the (100) PdLaGeP surface [P4/nmm] (10.4 Å thick film) was studied in r2SCAN, where its nearest-neighbor distance averaged over all atoms equals 2.496 Å, its film thickness measured between the outermost atomic centers equals 8.852 Å and its separation of the closest pair of atoms equals 2.277 Å.

Within HSE06, the (100) surface of Ag3CuIn [Pnma] (10.5 Å film) is found to have a work function φ of 4.16 eV.

A neutral Zn-site vacancy (VZn) (site 1 of 2) in ZnSnO2 [P-1] (32-atom supercell, elemental reference states) was studied in r2SCAN+rVV10, where its energy of formation equals 2.25 eV.

Within SOGGA, Co on the Ni site (CoNi) (site 1 of 3) in Ni9CeMg2 [R-3m] (site fraction 1/36) (remark: doubtful) is found to have a net μ_spin per cell of 6.274 Bohr magnetons.

W on the Zr site (WZr) (site 1 of 2) in ordered Hf0.5Zr0.375Ti0.125 [Pmn21] (site fraction 1/12) was studied in r2SCAN, where its lattice parameter along the a axis equals 9.999 Å, its unit-cell edge length b equals 6.381 Å, its cell length c equals 5.492 Å, its average distance from the impurity site to the 12 nearest atoms equals 3.106 Å and its change in average atomic volume equals -1.237 %.

Within LDA, a neutral Ni antisite on the Mg site (NiMg) in Ni4MgAs2 [P42/mnm] (28-atom supercell, elemental reference states) (remark: doubtful: it includes the strain energy of another functional's geometry) is found to have an energy of formation of 1.00 eV.

Zn3CdMgTe5 [Imm2] was studied in MS2, where its reciprocal of the direction-averaged inverse hole effective mass equals 0.289 m_e.

V3LiO8 [P21/m] was studied in HSE06, where its calculated widest gap in the density of states around E_F equals 3.035 eV and its calculated HOMO-LUMO gap equals 3.035 eV.

Mo2FeCsO8 [P-3] was studied in HSE06 (remark: not the ground state), where its calculated widest gap in the density of states around E_F equals 3.765 eV, its calculated HOMO-LUMO gap equals 3.765 eV and its largest local magnetic moment (spin contribution) equals 4.208 Bohr magnetons.

Within HSE06, a neutral Sr antisite on the Gd site (SrGd) in double perovskite RuGdSr2O6 (40-atom simulation cell) (remark: not the ground state) is found to have a calculated widest gap in the density of states around E_F of 0.732 eV, a calculated HOMO-LUMO gap of 0.366 eV, a net μ_spin per cell of 32 Bohr magnetons and a largest local magnetic moment (spin contribution) of 6.914 Bohr magnetons.

Within PET-OMat-S (machine-learned potential), GaCuPdIr [F-43m] is found to have a B_0 of 192 GPa.

the (110) CoFeMnV surface [F-43m] (8.0 Å thick film) was studied in PBEsol (remark: doubtful), where its work function φ equals 4.84 eV.

Sc substituting for Zr (site 1 of 2) in HfZr2TiSe8 [P3m1] (1 in 8) was studied in r2SCAN+D3(BJ), where its substitution energy equals 0.16 eV.

Ce substituting for Y in 2H-YCuO2 [P63/mmc] (1 in 8) was studied in r2SCAN (remark: doubtful: it includes the strain energy of another functional's geometry), where its substitution energy equals 1.09 eV.

Zr on the Hf site (ZrHf) (site 2 of 4) in Hf4S3Se4Te [P3m1] (site fraction 1/12) was studied in PBEsol (remark: doubtful: it includes the strain energy of another functional's geometry), where its substitution energy equals 0.01 eV.

Ca on the Mg site (CaMg) in In3CuIr2Mg3 [P-62m] (site fraction 1/9) was studied in LDA (remark: doubtful: it includes the strain energy of another functional's geometry), where its substitution energy equals -0.17 eV.

Within HSE06, Nb4Ti [I4/m] is found to have an average DOS within approximately ±0.4 eV of the Fermi level of 1.152 states/eV per atom.

A neutral Al antisite on the P site (AlP) (site 2 of 4) in AlGa5P6 [Pmm2] (24-atom simulation cell) was studied in LDA, where its calculated widest gap in the density of states around E_F equals 0.207 eV and its calculated HOMO-LUMO gap equals 0.000 eV.

Within r2SCAN, neutral interstitial In (In_i) in Al4In4As3Sb5 [Cm] (32-atom simulation cell) is found to have a displacement d_max of the most displaced host atom of 0.296 Å.

Sb substituting for S in CrAg3S4 [I-42m] (1 in 16) was studied in PET-OMat-S (machine-learned potential), where its substitution energy equals 1.43 eV.

ordered SnTe0.75Se0.25 [Pm-3m] was studied in LDA (remark: doubtful: differences from other cells or methods may come from unequal k-meshes, smearings or other settings), where its maximum zone-centre vibrational frequency of the computational cell equals 106.8 1/cm.

Within PET-MAD-S 1.6 (machine-learned potential), a neutral Ga-site vacancy (VGa) (5-fold site) in Al4Ga3CuCa2 [P-4m2] (30-atom supercell, elemental reference states) is found to have an energy of formation of 1.52 eV.

NbLa3O7 [Pnma] was studied in PBEsol, where its lattice parameter along the a axis equals 7.709 Å, its unit-cell edge length b equals 11.08 Å and its cell length c equals 7.622 Å. In the lab, it shows a = 7.747, b = 11.149, c = 7.611 Å (diffraction, on the paper's own axes).

Within HSE06, Hg2Ag4Ge2PS7 [Cm] (distant dopant pair) is found to have a calculated widest gap in the density of states around E_F of 0.620 eV and a calculated HOMO-LUMO gap of 0.000 eV.

Within HSE06, Hf on the Y site (HfY) in ordered YAs0.5Sb0.5 [R-3m] (site fraction 1/14) (remark: doubtful: it includes the strain energy of another functional's geometry) is found to have a substitution energy of 1.55 eV.

Within DSH, Be on the Cd site (BeCd) in zinc-blende CdS [F-43m] (site fraction 1/16) is found to have a calculated widest gap in the density of states around E_F of 2.817 eV and a calculated HOMO-LUMO gap of 2.817 eV. Experiment gives undoped CdS (zincblende, F-43m) a band gap of 2.4 eV (300 K, direct).

Within LDA, the (100) Pb4S2SeTe surface [C2/m] (14.0 Å thick film) is found to have a conduction band minimum below the vacuum level of 4.27 eV.

the (100) CuHfSc surface [P4/nmm] (4.7 Å thick film) was studied in r2SCAN, where its work function φ equals 3.60 eV.

SrO4Cl2 [Ccce] was studied in HSEsol, where its calculated minimum vertical band gap equals 4.329 eV.

Ca on the Ba site (CaBa) in Sn2Ag2Ba [I4/mmm] (site fraction 1/5) was studied in HSEsol, where its average DOS within approximately ±0.4 eV of the Fermi level equals 0.311 states/eV per atom.

A neutral Rh-site vacancy (VRh) in In2Cu2NiRhZr2 [P-4m2] (32-atom simulation cell) was studied in HSE06, where its average DOS within approximately ±0.4 eV of the Fermi level equals 0.421 states/eV per atom.

Within PBEsol, TeSO4 [Ima2] is found to have an atomic volume of 14.8 Å³ per atom.